Calculated properties

Crystal & Space group & experiment & Theory & Remark & Heat of formation [eV per atom] \\
\hline
HfPtSi & F-43m & - & LAK & - & -1.08 \\
β-nickel diarsenide & - & - & PBEsol & doubtful: it includes the strain energy of another functional's geometry & -0.29 \\
La2FeCoSi2 & P-4m2 & - & PET-OMat-S (machine-learned potential) & - & -0.63 \\
monoclinic gallium sesquisulfide & - & formation enthalpy -122.8 kcal/mol (298 K) & PBEsol & - & -0.69 \\
Ge$_5$Si$_3$ & Pm & - & PBEsol & - & 0.02 \\
MnHg$_2$S$_3$ & I-4m2 & - & PBE & doubtful: it includes the strain energy of another functional's geometry & -0.35 \\
Sc$_2$AlN$_3$ & P-3m1 & - & LDA & - & -2.03 \\
Li$_8$Fe$_3$Pt$_3$Si$_2$ & R32 & - & PBE & - & -0.29 \\
TaNbCN & R3m & - & PET-MAD-S 1.6 (machine-learned potential) & - & -0.98 \\
CoCu$_3$ & P-6m2 & - & MACE-MPA-0 (machine-learned potential) & - & 0.08 \\
L12 TiPd$_3$ & - & TiPd3 (P63/mmc): formation enthalpy -260 kJ/mol (powder, direct synthesis calorimetry) & PET-OMat-S (machine-learned potential) & - & -0.65 \\
HfTiSi$_4$ & Amm2 & - & PET-OMat-S (machine-learned potential) & - & -0.55 \\
Ba2TiSnO6 & P4/mmm & - & PBE & - & -2.59 \\
InScN2 & P4/mmm & - & PBE & - & -0.74 \\
MgSnO$_3$ (magnesium metastannate) & C2/m & - & MACE-MPA-0 (machine-learned potential) & - & -2.19 \\
Al$_4$NPSb$_2$ & R3m & - & PBEsol & - & -0.14 \\
CdCl2-type nickel dichloride & - & formation enthalpy -75.5 kcal/mol (298 K) & rev-vdW-DF2 & - & -0.76 \\
Ti$_2$Nb$_3$N$_5$ & P-6m2 & - & PBEsol & doubtful: it includes the strain energy of another functional's geometry & -1.44 \\
CdSnSe$_2$ & P-6m2 & - & LDA & doubtful: it includes the strain energy of another functional's geometry & -0.21 \\
Hf3TiO8 & Pmm2 & - & LDA & - & -3.80 \\
BaO2 & I41/amd & BaO2 (I4/mmm): formation enthalpy -634.2 kJ/mol (298 K, Kubaschewski thermochemical tables) & MACE-MPA-0 (machine-learned potential) & - & -1.24 \\
WMoS$_2$Se$_2$ & P-6m2 & - & PBE+D3(BJ) & - & -0.81 \\
HfSnZr$_2$O$_6$Se$_2$ & Fmm2 & - & PBE & doubtful: it includes the strain energy of another functional's geometry & -2.39 \\
Ga$_5$Sb$_4$As & I-4m2 & - & AM05 & - & -0.17 \\